Calculated properties

## tetragonal KAgIn<sub>2</sub>S<sub>4</sub> [I-42m]
r²SCAN+rVV10 results
calculated direct band gap: 1.22 eV

## hexagonal RuIr<sub>3</sub> [P6<sub>3</sub>/mmc]
DFT-r2SCAN results
ρ: 20.03 g/cm3
E<sub>compound</sub> − E<sub>competing</sub> phases: 43 meV atom⁻¹
atomization energy per atom: 6.92 eV atom⁻¹
DOS(E<sub>F</sub>): 1.04 per eV per atom

## monoclinic Ca<sub>2</sub>Gd<sub>4</sub>Al<sub>7</sub>Si<sub>3</sub>O<sub>23</sub>N [C2]
a calculation of Ce³⁺'s light (PBEsol ΔSCF and a learned potential's force constants) results
linewidth of each of the two Ce(III) emission sub-bands at 300 K: 241 meV

## trigonal NaMgAlH<sub>6</sub> [P321]
DFT-r2SCAN results
volume: 10.0 A^3/atom

## Th3As4 [I-43d]
DFT (LDA) results
compression modulus: 112 GPa

## tetragonal Ag<sub>2</sub>MgSiSe<sub>4</sub> [I-4]
r²SCAN+rVV10 results
ρ: 4.90 g/cm3
E<sub>compound</sub> − E<sub>competing</sub> phases: 33 meV atom⁻¹
atomization energy per atom: 3.57 eV atom⁻¹

## orthorhombic TiGeO<sub>4</sub> [Cmcm]
DFT-r2SCAN results
compression modulus: 107 GPa

## rhombohedral Y<sub>23</sub>Ir<sub>20</sub> [R-3m]
DFT-r2SCAN results
ρ: 10.75 g/cm3
E<sub>compound</sub> − E<sub>competing</sub> phases: 0 meV atom⁻¹
atomization energy per atom: 6.39 eV atom⁻¹
DOS(E<sub>F</sub>): 0.26 per eV per atom

## orthorhombic TaCoNi<sub>2</sub> [Pmmn]
DFT-r2SCAN results
calculated energy gap: 0.00 eV

## triclinic zirconium dibromide (10-1) [P-1]
r²SCAN+rVV10 results
surface energy per unit area: 0.24 J m⁻²

## monoclinic HfZr<sub>2</sub>C<sub>3</sub> [C2/m]
DFT-r2SCAN results
E<sub>form</sub>: -1.03 eV atom⁻¹

## rhombohedral Li<sub>3</sub>GeSe<sub>3</sub> [R-3]
DFT-HSE06 results
calculated energy gap: 2.60 eV